Computed values

cubic LiAg₂Sb (No. 225) was studied in DFT-r2SCAN, where its N(E) within ~0.2 eV of E_F equals 0.092 states/eV per atom. Within DFT-PBE, rhombohedral LiScS₂ (No. 160) (remark: doubtful) is found to have a harmonic mean of the directional hole effective masses of 1.572 m_e. Within DFT-PBE, rock-salt ytterbium monosulfide (remark: doubtful) is found to have a volume of 23 Å³ per atom. In the lab, it shows a volume of 22.87 Å³/atom (diffraction). Within DFT-PBE, InAl2GaO6 (R3) (+2% biaxial strain in the (0001) plane) is found to have a strain energy E_s of 10.65 meV per atom and a half-trace of the in-plane stress tensor (compression negative) of 8.592 GPa. Within DFT-PBE, tetragonal In₂Fe₂CSe (No. 99) is found to have a theoretical energy gap of 0.0 eV. Within vdW-DF2, Ni9Al2Ge (P-3m1) (remark: doubtful) is found to have a N(E) within ~0.4 eV of E_F of 0.763 states/eV per atom and a near-E_F spin polarization of -24.34 %. Within vdW-DF-C09, orthorhombic TiWSi₄ (No. 38) (uniaxially strained by +2% along [100], zero transverse strain) is found to have a N(E) within ~0.2 eV of E_F of 0.513 states/eV per atom. Cd3SSe2 (Immm) was studied in DFT-PBEsol, where its bulk modulus K equals 75 GPa. Within rev-vdW-DF2, tetragonal ordered InP₀.₅As₀.₅ (No. 115) is found to have a lowest optical phonon frequency at Γ (imaginary shown as negative) of 54.20 1/cm. Within DFT-PBEsol, monoclinic ordered Sc₀.₇₅Al₀.₂₅N (No. 12) is found to have a volume of 11 Å³ per atom. Ti4CN3 (Pmmm) was studied in GFN1-xTB (tight binding), where its volume equals 9 Å³ per atom. Within AM05, tetragonal tin dioxide (No. 137) (lattice fixed to that of ZrO₂) is found to have a bulk modulus K of 209 GPa. In the lab, unstrained SnO2 (P42/mnm) shows a bulk modulus of 203 GPa (polycrystal, ultrasonic). Within rev-vdW-DF2, Tc2N3F3 (C2) (remark: doubtful) is found to have a N(E) within ~0.2 eV of E_F of 0.140 states/eV per atom. tetragonal La₂Co₂Al (No. 127) was studied in DFT-PBE, where its volume equals 21 Å³ per atom. wurtzite ZnO (P63mc) was studied in DFT (LDA), where its elastic stiffness coefficient c33 equals 238.8 GPa and its elastic stiffness coefficient c44 equals 36.61 GPa. Measurements on it find a C33 of 209.5 GPa (hexagonal) and a C44 of 42.5 GPa (hexagonal, single crystal, 293 K). Within DFT (LDA), WMo2C3 (P-6m2) (+2% uniaxial strain along [1-100]) is found to have a N(E) within ~0.2 eV of E_F of 0.206 states/eV per atom. Within DFT-PBEsol, rhombohedral ordered In₀.₇₅Ga₀.₂₅N (No. 160) is found to have a crystal density of 6.750 g/cc, a mean distance to the closest neighbouring atom of 2.073 Å, an a-axis lattice constant of 3.439 Å, a cell parameter along the c axis of 33.87 Å and an average distance from the N site to its 4 nearest neighbors of 2.111 Å. Within DFT-r2SCAN, Mo2Ru3 (P-3m1) (at 10 GPa) is found to have an a-axis lattice constant of 2.703 Å, a cell parameter along the c axis of 22.21 Å, a crystal density of 11.70 g/cc, a mean distance to the closest neighbouring atom of 2.648 Å, a minimum first-shell distance around Mo of 2.673 Å and a longest Mo–neighbour distance in the first coordination sphere of 2.900 Å. GdYPt2Sb2 (R3m) was studied in DFT-HSE06, where its total magnetic moment per atom equals 1.2 μB/atom. L12 FePt3 (Pm-3m) was studied in DFT-PBEsol (remark: not the ground state), where its total magnetic moment per atom equals 1.0 μB/atom. When FePt3 (disordered, Fm-3m) is measured, the saturation moment per atom is 1 μB (disordered by plastic deformation, 24.9 at.% Fe). Within DFT-PBEsol, alumotantite (aluminum tantalate) (+0.5% equibiaxial strain in (001)) is found to have a harmonic mean of the directional hole effective masses of 1.465 m_e, a strain energy E_s of 0.567 meV per atom and a half-trace of the in-plane stress tensor (compression negative) of 2.123 GPa. Within GFN1-xTB (tight binding), Al3PAs2 (P3m1) is found to have a Voigt–Reuss–Hill shear modulus of 31.05 GPa, a Young's modulus (Voigt–Reuss–Hill average) of 80.88 GPa, an elastic stiffness coefficient c11 of 117.8 GPa, an elastic stiffness coefficient c12 of 47.85 GPa, an elastic stiffness coefficient c13 of 39.33 GPa and an elastic stiffness coefficient c33 of 125.9 GPa. Within PBEsol+D3, gamma-CuI (F-43m) (-2.25% biaxial strain in the (111) plane) is found to have a harmonic mean of the directional hole effective masses of 0.433 m_e, a strain energy E_s of 6.229 meV per atom and a half-trace of the in-plane stress tensor (compression negative) of -1.742 GPa. When unstrained CuI (γ, F-43m) is measured, the hole mass is 1.4 m_e. A freestanding sheet of ordered Sn₀.₅Ge₀.₅Se₂ was studied in PBE+D3 (remark: doubtful: it includes the strain energy of another functional's geometry), where its E_f equals -0.2 eV atom⁻¹. Within PBE+D3(BJ), monoclinic ZrSnSe₄ (No. 12) (-1% strain applied along the [001] axis) (remark: doubtful) is found to have a N(E) within ~0.2 eV of E_F of 0.234 states/eV per atom. monoclinic V₂RhMoO₈ (No. 12) was studied in PBE+U, where its a-axis lattice constant equals 9.464 Å, its unit-cell edge length b equals 8.823 Å, its cell parameter along the c axis equals 7.905 Å and its angle β between the conventional lattice vectors a and c equals 115.3 deg. Within MACE-MPA-0 (machine-learned potential), Cu2InScO4 (P-3m1) is found to have a volume of 14 Å³ per atom. Within MACE-MPA-0 (machine-learned potential), CdZn3S4 (P3m1) (+0.8% uniaxial strain along [0001]) is found to have a volume of 22 Å³ per atom. Within mBJ, orthorhombic K₂CuSb (No. 63) is found to have a conduction-band effective mass of 0.50 m_e. Within DFT-PBE, tetragonal Hf₂ZrTiO₈ (No. 115) ((001) biaxial strain, ε_∥ = +2.4%, ε_⊥ = 0) is found to have a theoretical energy gap of 2.1 eV. LiAg5Sn2 (Pm) was studied in DFT-PBEsol, where its a-axis lattice constant equals 5.106 Å, its unit-cell edge length b equals 4.717 Å, its cell parameter along the c axis equals 5.870 Å, its crystal density equals 9.206 g/cc, its mean distance to the closest neighbouring atom equals 2.877 Å and its angle β between the conventional lattice vectors a and c equals 90.50 deg. Within DFT (LDA), trigonal HfPtSe₄ (No. 164) is found to have a volume of 22 Å³ per atom.